compound & space group & system & functional & remark & result & measured \\
\hline
Ca4Rh2Zn3 & C2/m & - & DFT-LDA & doubtful: it includes the strain energy of another functional's geometry & formation energy -0.3 eV per atom & - \\
YbNi2Si2 & I4/mmm & (100) surface plane, t_film = 3.9 Å & SevenNet-l3i5 (machine-learned potential) & - & surface energy 1.2 J/m² & - \\
CaYPd6 & P4/mmm & neutral Y antisite on the Pd site (YPd) (next to 4 Ca and 8 Pd), cell size N_atoms = 32 & r2SCAN-L & - & density of states within about 0.4 eV of the Fermi level 0.423 states/eV per atom & - \\
chalcopyrite copper gallium diselenide & I-42d & - & r2SCAN meta-GGA & - & volume 22 Å³ per atom & volume = 21.76 Å³/atom (293 K, diffraction) \\
TiAu9 & C2/m & (010) surface plane, t_film = 4.0 Å & DFT (PBEsol) & - & surface energy 1.2 J/m² & - \\
FGT & P63/mmc & two-dimensional structure, layer count 1 & r2SCAN+D3(BJ) & - & calculated band gap 0.0 eV & - \\
YScAg4 & P4/mmm & (101) surface, 10.0 Å film & DFT-LDA & - & density of states within about 0.2 eV of the Fermi level 0.573 states/eV per atom & - \\
BaMgAu2Zn2 & P-3m1 & (10-10) surface plane, t_film = 3.9 Å & r2SCAN meta-GGA & - & calculated band gap 0.0 eV & - \\
SrIr2In2 & I4/mmm & Al atom occupying an In lattice site (AlIn), sublattice concentration 1/10 & DFT (PBEsol) & - & density of states within about 0.4 eV of the Fermi level 0.528 states/eV per atom & - \\
Li2SrSe2 & P-3m1 & neutral vacancy on the Sr sublattice (VSr), cell size N_atoms = 30 & HSE06 hybrid DFT & - & calculated widest gap near the Fermi level 3.516 eV; calculated gap between filled and empty levels 0.000 eV & - \\
USiSe & I4/mmm & (100) surface plane, t_film = 3.9 Å & DFT (PBEsol) & - & mean distance to the nearest neighbour 2.670 Å; distance between the film's outermost nuclei 4.098 Å; shortest distance between two atoms 2.459 Å & - \\
MnIr2Co & P4/mmm & Fe atom occupying a Mn lattice site (FeMn), sublattice concentration 1/8 & MACE-MPA-0 (machine-learned potential) & - & substitution energy 0.6 eV & - \\
BaCuBi & I41md & - & MACE-MPA-0 (machine-learned potential) & - & elastic constant C44 20.55 GPa; Poisson's ratio (Hill average) 0.250; longitudinal speed of sound in a polycrystal 2.896 km/s; transverse speed of sound in a polycrystal 1.673 km/s; elastic Debye temperature 175.0 K & - \\
Sc2AuAl3 & R-3m & neutral C in an interstitial position (C_i), cell size N_atoms = 24 & r2SCAN+SOC & - & density of states within about 0.4 eV of the Fermi level 0.539 states/eV per atom & - \\
WN2 & P6422 & (10-11) surface, 7.9 Å film & DFT (PBEsol) & - & electron affinity 5.1 eV & - \\
SnGe2N4 & I-42d & Bi atom occupying a Sn lattice site (BiSn), sublattice concentration 1/4 & r2SCAN meta-GGA & - & net spin moment of the cell 0.926 μB; largest spin moment on one atom 0.157 μB & - \\
ordered Hf0.2Ti0.8C & I4/mmm & - & DFT (PBEsol) & - & elastic constant C33 552.8 GPa; elastic constant C44 168.0 GPa; Poisson's ratio (Hill average) 0.211; longitudinal speed of sound in a polycrystal 8.594 km/s; transverse speed of sound in a polycrystal 5.203 km/s; elastic Debye temperature 784.0 K & - \\
LaPtPdGa2 & P4/nmm & (100) surface plane, t_film = 6.5 Å & DFT (PBEsol) & - & density of states within about 0.2 eV of the Fermi level 0.627 states/eV per atom & - \\
Hg3Zn2Se2Te3 & Cm & (010) surface plane, t_film = 4.3 Å & HSEsol & - & ionization potential 5.8 eV & - \\
NaSr3Sb2H & Immm & (100) surface plane, t_film = 9.4 Å & DFT (PBEsol) & - & electron affinity 2.3 eV & - \\
AlGeO3 & P-31m & (10-10) surface plane, t_film = 8.4 Å & HSE06 hybrid DFT & - & calculated smallest direct gap 4.590 eV & - \\
Zr3GaO & Cmcm & (100) surface plane, t_film = 3.5 Å & HSE06 hybrid DFT & - & density of states within about 0.2 eV of the Fermi level 0.839 states/eV per atom & - \\
ilmenite-type zinc metastannate & - & Fe atom occupying a Zn lattice site (FeZn), sublattice concentration 1/8 & r2SCAN meta-GGA & - & lattice constant a 5.308 Å; lattice constant c 14.05 Å; mean distance from the doped site to its 6 nearest neighbours 2.156 Å; change in volume per atom 0.274 % & - \\
Au4Cu & I4/m & (100) surface plane, t_film = 6.4 Å & r2SCAN meta-GGA & doubtful & density of states within about 0.2 eV of the Fermi level 0.313 states/eV per atom & - \\
BGe5N8 & P1 & far configuration & HISS & doubtful: the moment doesn't fit the electron count, so bands are partly filled on this k-mesh & calculated widest gap near the Fermi level 3.104 eV; calculated gap between filled and empty levels 0.000 eV; net spin moment of the cell 1 μB; largest spin moment on one atom 0.609 μB & - \\
ordered Mg0.625Cd0.375S & P-4 & neutral Mg self-interstitial (Mg_i), 32-site supercell, all Δμ = 0 relative to the elemental phases & WC & doubtful: it includes the strain energy of another functional's geometry & formation energy 2.0 eV & - \\
Y3Sc2 & C2/c & - & DFT (PBEsol) & without LO-TO splitting & highest zone-center phonon frequency 182 cm⁻¹ & - \\
CuAs2Se & P3m1 & - & r2SCAN+D3(BJ) & - & lattice constant a 3.724 Å; lattice constant c 6.928 Å; density 5.834 g/cm³; mean distance to the nearest neighbour 2.377 Å; mean spacing of the layers 6.928 Å & - \\
NbVO5 & Pnma & Ru atom occupying a Nb lattice site (Ru_Nb), sublattice concentration 1/4 & r2SCAN meta-GGA & - & net spin moment of the cell 3 μB; largest spin moment on one atom 1.571 μB & - \\
InAlPSb & P3m1 & - & HSE06 hybrid DFT & - & density of states within about 0.4 eV of the Fermi level 0.032 states/eV per atom & - \\
Ta3TiC4 & R-3m & (11-20) surface plane, t_film = 4.7 Å & optPBE-vdW & - & work function 4.3 eV & - \\
SrAu2AgZn2 & P-3m1 & (10-10) surface plane, t_film = 7.7 Å & r2SCAN meta-GGA & - & density of states within about 0.2 eV of the Fermi level 0.357 states/eV per atom & - \\